Computed values

compound	space group	case	functional	V/N [Å3/atom]	expt.
Pt2Bi5	C2/c	-	r²SCAN+rVV10	27.0	-
Hf2AlN MAX phase	P63/mmc	-	PBEsol	15.4	-
Ba6Ge2O	P21/c	-	r²SCAN	37.9	-
TaRuSi	Ima2	-	r²SCAN	14.5	-
CdZnSe2	P-4m2	-	r²SCAN	25.6	-
Sc4C2I5	C2/m	-	r²SCAN+rVV10	25.5	-
N8Te6	Fm-3m	nonmagnetic calculation	r²SCAN+rVV10	20.6	-
FeCoNi3	Cmcm	-	r²SCAN	10.8	-
TlNi3O6	C2/m	-	r²SCAN	11.7	-
Pr7ScNi8Bi8	F-43m	-	HSE06	23.7	-
TaRu3	Pm-3m	-	PBEsol	14.3	-
NbIn31Sb32	P-43m	-	r²SCAN+rVV10	34.6	-
HgTeSe2	P21/c	-	r²SCAN+rVV10	29.0	-
NbGa2	I41/amd	-	r²SCAN	16.1	-
Cd2TeS	Pna21	-	r²SCAN+rVV10	29.4	-
Ag2CdGeTe3Se	Cm	-	r²SCAN	30.7	-
PbSnO2	Pmmn	-	r²SCAN+rVV10	20.8	-
Ho2VO4(PO4)	I-4m2	-	r²SCAN	12.5	-
Y2Mn2O7	Fd-3m	-	r²SCAN+U+rVV10	11.0	volume = 11.03 Å³/atom (diffraction)
Be8Cd8Si16As31P	P1	-	r²SCANh	21.2	-
Nb6OsAl	Pm-3	-	r²SCAN	17.2	-
Ca6Ag16N	Im-3m	-	r²SCAN	20.4	volume = 20.36 Å³/atom (diffraction)
Zr7OsPd16Ga8	Fm-3m	-	r²SCAN	16.2	-
Hf3ZrO	R-3	-	r²SCAN	18.5	-
NbRhSi	Pnma	-	r²SCAN+rVV10	14.5	volume = 14.48 Å³/atom (diffraction)
AlCr2S4	Fd-3m	-	r²SCAN	18.1	-
cubic SrF2	Fm-3m	-	r²SCAN+U+rVV10	16.0	volume = 15.54 Å³/atom (diffraction)
gadolinium scandate	Pnma	-	r²SCAN	12.5	volume = 12.47 Å³/atom (diffraction)
AgIn2AlAs2Te2	P-4m2	-	r²SCAN+rVV10	29.1	-
AgZn7Ni8O16	R-3m	-	HSE06	9.6	-
body-centered cubic tungsten	-	-	r²SCAN	15.9	volume = 15.85 Å³/atom (diffraction)
Ba2PtO3	Immm	-	r²SCAN	17.6	-